First-principles data

With r2SCAN+rVV10, we obtain for FeCo4Al in P3m1, no. 156 a largest atomic moment of 2.98 μB, a magnetisation of 1.66 T, a size of the spin polarisation at Fermi level of 57 % and a lead of parallel spins over the best other order of 98 meV per magnetic atom.

Calculations on cryolite-type Na3CuF6 in P21/c with r2SCAN+U+rVV10 (remark: the magnetic order is undecided) yield a largest atomic moment of 1.24 μB, a magnetisation of 0.20 T and a lead of parallel spins over the best other order of 0.0 meV per magnetic atom.

With r2SCAN+rVV10, we obtain for Eu3HgO in Pm-3m a largest atomic moment of 6.72 μB, a magnetisation of 2.14 T, a size of the spin polarisation at Fermi level of 57 % and a lead of parallel spins over the best other order of 28 meV per magnetic atom.

Calculations on Nb6Ni6Zn in R-3m, no. 166 with r2SCAN yield a largest atomic moment of 0.30 μB, a magnetisation of 0.08 T, a size of the spin polarisation at Fermi level of 6 % and a lead of parallel spins over the best other order of 6 meV per magnetic atom.

Calculations on MnAlSiO5 in Pnnm, no. 58 with r2SCANh yield a largest atomic moment of 3.23 μB, a magnetisation of 0.00 T and a lead of parallel spins over the best other order of -60 meV per magnetic atom.

With r2SCAN+U, we obtain for trivanadium pentoxide in P-1, no. 2 a largest atomic moment of 1.53 μB, a magnetisation of 0.71 T and a lead of parallel spins over the best other order of 10 meV per magnetic atom. In the lab, V3O5 (P2/c) shows an ordered moment of 1.28 μB (for V, the largest among four V sites, at 1.5 K, by neutron diffraction, on a powder).

Calculations on Pr3Ni6Ga2 in Im-3m, no. 229 with r2SCAN (remark: 4f moments left out) yield a largest atomic moment of 0.04 μB, a magnetisation of 0.03 T and a size of the spin polarisation at Fermi level of 13 %.

With r2SCAN, we obtain for Tc2FeRh in I-4m2, no. 119 a largest atomic moment of 2.87 μB, a magnetisation of 0.00 T and a size of the spin polarisation at Fermi level of 0.00 %.

Calculations on Mg30CoMnO32 in P4/mmm, no. 123 with r2SCAN+U (remark: the magnetic order is undecided) yield a largest atomic moment of 4.17 μB, a magnetisation of 0.04 T and a lead of parallel spins over the best other order of -32 meV per magnetic atom.

Calculations on BaCoTeO6 in P312 with r2SCANh (remark: the magnetic order is undecided) yield a largest atomic moment of 0.86 μB, a magnetisation of 0.00 T and a lead of parallel spins over the best other order of -1 meV per magnetic atom.

Calculations on barium nickel tungstate in Fm-3m, no. 225 with HSE06 yield a largest atomic moment of 1.75 μB, a magnetisation of 0.00 T and a lead of parallel spins over the best other order of -10 meV per magnetic atom. Experiment gives Ba2NiWO6 (Fm-3m) an ordered moment of 2.3 μB (perovskite, for Ni, neutron diffraction).

Calculations on U2Rh3Ge5 in Cmc21 with r2SCAN yield a largest atomic moment of 2.26 μB, a magnetisation of 0.01 T, a size of the spin polarisation at Fermi level of 23 % and a lead of parallel spins over the best other order of -14 meV per magnetic atom.

With r2SCAN, we obtain for YFe5Al7 in Imm2, no. 44 a largest atomic moment of 2.69 μB, a magnetisation of 0.65 T, a size of the spin polarisation at Fermi level of 23 % and a lead of parallel spins over the best other order of 15 meV per magnetic atom. Measurements on YFe5Al7 (I4/mmm) find a saturation moment per atom of 0.446 μB (iron magnetization per formula unit).

With r2SCAN, we obtain for Cu2CoO3 in Pmmn, no. 59 a largest atomic moment of 2.49 μB, a magnetisation of 0.00 T and a lead of parallel spins over the best other order of -80 meV per magnetic atom.

With r2SCAN+rVV10, we obtain for Bi7RuSb24S48 in Cm a largest atomic moment of 3.12 μB, a magnetisation of 0.00 T and a lead of parallel spins over the best other order of -5 meV per magnetic atom.

Calculations on Ni2O(SO4) in C2/m with HSE06 (remark: the magnetic order is undecided) yield a largest atomic moment of 1.70 μB, a magnetisation of 0.00 T and a lead of parallel spins over the best other order of -1 meV per magnetic atom.

Calculations on Ba2RuO3 in Immm, no. 71 with r2SCAN+rVV10 yield a largest atomic moment of 0.96 μB, a magnetisation of 0.00 T and a lead of parallel spins over the best other order of -30 meV per magnetic atom.

With r2SCAN, we obtain for GdYGa2O6 in Pmc21, no. 26 a largest atomic moment of 6.86 μB, a magnetisation of 0.00 T and a lead of parallel spins over the best other order of -1 meV per magnetic atom.

Calculations on FeCo4Ni4 in I4/mmm, no. 139 with r2SCAN yield a largest atomic moment of 2.97 μB, a magnetisation of 1.54 T, a size of the spin polarisation at Fermi level of 73 % and a lead of parallel spins over the best other order of 123 meV per magnetic atom.

Calculations on Sr2Ag2NiO2Se2 in I4/mmm, no. 139 with r2SCAN+rVV10 yield a largest atomic moment of 1.51 μB, a magnetisation of 0.00 T and a lead of parallel spins over the best other order of -100 meV per magnetic atom.

With r2SCAN+U, we obtain for Ni16MnSn15O48 in R3, no. 146 (remark: the magnetic order is undecided) a largest atomic moment of 2.67 μB, a magnetisation of 0.04 T and a lead of parallel spins over the best other order of -4 meV per magnetic atom.

With HSEsol, we obtain for BiCu8In4Al4Te15 in P1, no. 1 a largest atomic moment of 0.05 μB and a magnetisation of 0.00 T.

Calculations on Pr2Co14Al3 in R-3m, no. 166 with r2SCAN (remark: 4f moments left out) yield a largest atomic moment of 1.84 μB, a magnetisation of 0.98 T, a size of the spin polarisation at Fermi level of 56 % and a lead of parallel spins over the best other order of 63 meV per magnetic atom.

With r2SCANh, we obtain for InTi7O16 in Immm, no. 71 a largest atomic moment of 0.13 μB and a magnetisation of 0.05 T.

Calculations on K2V3O8 in P4bm, no. 100 with r2SCAN (remark: the magnetic order is undecided) yield a largest atomic moment of 0.61 μB, a magnetisation of 0.06 T and a lead of parallel spins over the best other order of 0.0 meV per magnetic atom. Measurements on it find an ordered moment of 0.72 μB (single crystal, for V, 1.6 K, single-crystal neutron diffraction).

With r2SCAN, we obtain for FeAlO4 in P21/c, no. 14 a largest atomic moment of 2.21 μB, a magnetisation of 0.00 T and a lead of parallel spins over the best other order of -12 meV per magnetic atom.

Calculations on Sr5Bi3 in P63/mcm with r2SCAN+rVV10 (remark: the magnetic order is undecided) yield a largest atomic moment of 0.06 μB, a magnetisation of 0.04 T and a size of the spin polarisation at Fermi level of 27 %.

With r2SCAN0, we obtain for MnGa7Rh8F48 in P-1, no. 2 (remark: the magnetic order is undecided) a largest atomic moment of 3.30 μB and a magnetisation of 0.06 T.

Calculations on Cd15TcO8Te8 in C2 with r2SCAN (remark: the magnetic order is undecided) yield a largest atomic moment of 1.62 μB, a magnetisation of 0.05 T, a size of the spin polarisation at Fermi level of 59 % and a lead of parallel spins over the best other order of 0.0 meV per magnetic atom.

With r2SCAN, we obtain for Sc4Si2N in I4/mmm, no. 139 (remark: the magnetic order is undecided) a largest atomic moment of 0.12 μB, a magnetisation of 0.06 T, a size of the spin polarisation at Fermi level of 49 % and a lead of parallel spins over the best other order of 3 meV per magnetic atom.

Calculations on MnSb2Se4 in C2/m with r2SCAN+rVV10 yield a largest atomic moment of 4.36 μB, a magnetisation of 0.00 T and a lead of parallel spins over the best other order of -13 meV per magnetic atom.

With LAK, we obtain for iron ditelluride in Pnnm, no. 58 a largest atomic moment of 3.39 μB, a magnetisation of 0.00 T, a size of the spin polarisation at Fermi level of 0.00 % and a lead of parallel spins over the best other order of -159 meV per magnetic atom.